triclinic CdZn4Mg3S2Se2Te4 (P1) was studied in HSE06, where its computed energy gap equals 2.5 eV.

tetragonal cesium copper bromide (CsCuBr3) (I4/mmm) was studied in HSE06, where its computed energy gap equals 0.5 eV. As measured, CsCuBr3 (orthorhombic, face-sharing octahedral dimers, C2221) has a band gap of 1.8 eV (powder, 300 K, diffuse reflectance UV-Vis).

Within HSE06+D3(BJ), AlGa3TeSeS2 (Cm) is found to have a computed energy gap of 1.8 eV.

monoclinic WCr5 intermetallic (C2/m) was studied in AM05, where its computed energy gap equals 0.0 eV.

Within vdW-DF-cx, a (0 0 1)-oriented surface of orthorhombic hafnium chromium phosphide (HfCrP) (Pnma) (11.2-Å-thick slab) is found to have a computed energy gap of 0.0 eV.

rhombohedral FeIr2Pd intermetallic (R3m) was studied in HISS, where its computed energy gap equals 0.0 eV.

The (110) surface of CoPt2 (I4/mmm) (5.7 Å film) was studied in PBEsol+DMFT, where its computed energy gap equals 0.0 eV.

monoclinic molybdenum vanadium telluride (MoVTe4) (Cm) was studied in HSE06+D3(BJ), where its computed energy gap equals 0.0 eV.

Within r2SCAN, a (1 1 0)-oriented surface of orthorhombic Ti3Sn intermetallic (Cmcm) (10.0-Å-thick slab) is found to have a computed energy gap of 0.0 eV.

A (1 0 0)-oriented surface of tetragonal SrMg2AuGa intermetallic (I4mm) (8.9-Å-thick slab) was studied in LDA, where its computed energy gap equals 0.0 eV.

Within PBEsol+DMFT, a (0001)-oriented surface of rhombohedral vanadium carbide (V3C2) (R-3c) (4.6-Å-thick slab) is found to have a computed energy gap of 0.0 eV.

Within HSE06, Sc4Ir2CoNi (C2/m) is found to have a computed energy gap of 0.0 eV.

Within HSE12s, Ba12Al2Zn (I4/m) is found to have a computed energy gap of 0.0 eV.

A (1 0 0)-oriented surface of tetragonal MnFe7 intermetallic (I4/mmm) (7.9-Å-thick slab) was studied in HISS, where its computed energy gap equals 0.0 eV.

Within SG4, WPt5 (R32) is found to have a computed energy gap of 0.0 eV.

Within PBEsol, monoclinic Al8N4P2SbAs (Pm) is found to have a computed energy gap of 0.0 eV.